Calculated properties

tetragonal Pb2CdO3 (#139) / hybrid DFT (HSE06) / cell volume per atom: 18 Å³/atom
cubic Mo6SnPb (#200) / DFT (LDA) / computed band gap: 0.0 eV
orthorhombic CTe2 (#60), under 2 GPa / vdW-DF3-opt1 / cell volume per atom: 27 Å³/atom
cubic MnCo (#221) / DFT (r2SCAN) / cell volume per atom: 12 Å³/atom
trigonal Mg3Pb3Se5Te (#156) / DFT (r2SCAN) / hole effective mass (harmonic mean over directions): 0.949 m_0
trigonal Cd5HgSe4Te2 (#156) / Stillinger-Weber (force field) / elastic modulus C44: 22.24 GPa / ν (Hill average): 0.288 / isotropic aggregate VP: 3.600 km s⁻¹ / transverse elastic wave velocity in the polycrystal: 1.965 km s⁻¹ / Debye temperature from elastic wave velocities: 210.6 K
tetragonal Pd5Cu4 (#139), biaxial ε∥ = +2%, (100) plane / DFT (PBEsol) / DOS within ~0.2 eV of EF: 0.807 states/eV per atom / E(ε) − E(0): 9.042 meV/atom / average of the two in-plane principal stresses (tension taken as positive): 5.416 GPa
cubic ScCu2Zn (#221) / DFT (PBEsol) / DOS within ~0.4 eV of EF: 0.556 states/eV per atom / total energy with respect to the Fm-3m-ordered phase: 65.37 meV/atom
orthorhombic ZrSe3 (#63), under 3 GPa / r2SCAN+D3(BJ) / cell volume per atom: 23 Å³/atom [experiment: ZrSe3 (P21/m) at ambient pressure: volume = 23.74 Å³/atom (diffraction)]
Hf2TaFe4Ge4 (Immm) / MACE-MPA-0 (machine-learned potential) / GH: 71.77 GPa / Young's modulus (Voigt–Reuss–Hill average): 190.1 GPa / ν (Hill average): 0.324 / isotropic aggregate VP: 5.049 km s⁻¹ / transverse elastic wave velocity in the polycrystal: 2.576 km s⁻¹ / Debye temperature from elastic wave velocities: 351.0 K
orthorhombic Rb6O2ClBr (#65) / DFT (r2SCAN) / formation energy from the elements: -1.5 eV atom⁻¹
orthorhombic TiAl2 (#65), biaxial ε∥ = +1.5%, (100) plane / PBEsol+DMFT / long-time d-shell moment in the paramagnet (maximum over sites): 0.127 μB / max. instantaneous d moment: 1.650 μB / m*/m_band: 1.154
cubic YSe (#216) / DFT (r2SCAN) / isotropic aggregate VP: 3.947 km s⁻¹ / transverse elastic wave velocity in the polycrystal: 1.439 km s⁻¹ / Debye temperature from elastic wave velocities: 152.6 K
L10 NiFe / DFT (LDA) / net magnetic moment μ: 1.5 Bohr magnetons per atom [experiment: Fe0.5Ni0.5 (alloy, Fm-3m): saturation moment per atom = 1.69 μB (experimental value quoted from Swartzendruber et al.)]
monoclinic ReAu3Cu (#15), keeping the MnAu3Cu lattice / hybrid DFT (HSE06) / computed band gap: 0.0 eV
orthorhombic MgIr2Sn2 (#59) / DFT (PBEsol) / formation energy from the elements: -0.3 eV atom⁻¹
trigonal Li14P2N6O3 (#147), (0001) biaxial strain, ε∥ = +2.4%, ε⊥ = 0 / HSE06@PBE / computed lowest direct band-gap energy E_dir: 5.264 eV
orthorhombic InAl3PAs3 (#25) / BEEF-vdW / incompressibility: 65 GPa
tetragonal InGa2 (#139), keeping the InSn2 lattice / vdW-DF3-opt1 / DOS within ~0.2 eV of EF: 0.535 states/eV per atom / avg. Fermi velocity vF: 8.732 10⁵ m/s
rhombohedral ZnO (#160), biaxial ε∥ = -2%, (10-10) plane / Tersoff (force field) / cell volume per atom: 12 Å³/atom [experiment: unstrained ZnO (P63mc): volume = 11.90 Å³/atom (293 K, diffraction)]
orthorhombic Ti6W5Co (#71) / DFT (r2SCAN) / cell volume per atom: 15 Å³/atom
orthorhombic Sc3RhIr2Ge3 (#38) / vdW-DF-cx / DOS within ~0.2 eV of EF: 0.336 states/eV per atom
rhombohedral Nb2Co3Zn2 (#166), FM state / r2SCAN-L / formation energy from the elements: -0.1 eV atom⁻¹
monoclinic PtMoSe4 (#12) / DFT (LDA) (remark: doubtful: it includes the strain energy of another functional's geometry) / formation energy from the elements: -0.3 eV atom⁻¹